First-principles data

Zn₃S₂Se in R3m / HSE06 hybrid DFT / formation energy -0.93 eV atom⁻¹
HgZn₅S₆ in C222 / PET-MAD-S 1.6 (machine-learned potential) / formation energy -0.88 eV atom⁻¹
LiNbO3-type MgTiO₃ in R3c / DFT (PBEsol) / formation energy -3.06 eV atom⁻¹; vs experiment: MgTiO3 (R-3): formation enthalpy -1570 kJ/mol (298 K, Kubaschewski's thermochemical tables)
sylvanite (AuAgTe₄) / r2SCAN meta-GGA / formation energy -0.09 eV atom⁻¹
Ca₂BiSbO₆ in C2/m / SevenNet-0+D3(BJ) (machine-learned potential) / formation energy -2.18 eV atom⁻¹
PbSiCSn in R3m / AM05 / formation energy 0.64 eV atom⁻¹
AgRhS₂ in R3̄m / SCAN (remark: doubtful: it includes the strain energy of another functional's geometry) / formation energy -0.49 eV atom⁻¹
Ga₂SSeTe in Cm / PET-OMat-S+D3(BJ) (machine-learned potential) / formation energy -0.50 eV atom⁻¹